Simulation summary

AlB2-type B₂Nb / BEEF-vdW / unit cell dimension a: 3.109 angstrom / unit cell dimension c: 3.329 angstrom [lab value: a = 3.1, c = 3.3 Å (hexagonal)]
rock-salt NTh / r2SCAN+rVV10 / unit cell dimension a: 5.156 angstrom [lab value: a = 5.159 Å (fcc)]
Bi-I / PBE+D3 / unit cell dimension a: 4.533 angstrom / unit cell dimension c: 11.653 angstrom [lab value: a = 4.55, c = 11.862 Å (rhombohedral)]
Pd3Pb in Pm-3m / RPBE / unit cell dimension a: 4.152 angstrom [lab value: a = 4.021 Å (Cu3Au type, alloy in Pd3Pb + Pd3Pb2 two-phase field, X-ray diffraction)]
O₃Pb₂ in #14 / r2SCAN+rVV10 / unit cell dimension a: 7.554 angstrom / b lattice parameter: 5.647 angstrom / unit cell dimension c: 7.818 angstrom / β: 113.09 deg
Nb2C in Pnma / r2SCAN+rVV10 / unit cell dimension a: 10.953 angstrom / b lattice parameter: 3.087 angstrom / unit cell dimension c: 4.966 angstrom
Be₁₂Ti in #139 / AM05 / unit cell dimension a: 7.315 angstrom / unit cell dimension c: 4.129 angstrom [lab value: a = 7.35 Å (Mn12Th type)]
yttrium gallium garnet (Ga₅O₁₂Y₃) / MS2 / unit cell dimension a: 12.296 angstrom [lab value: a = 12.273 Å]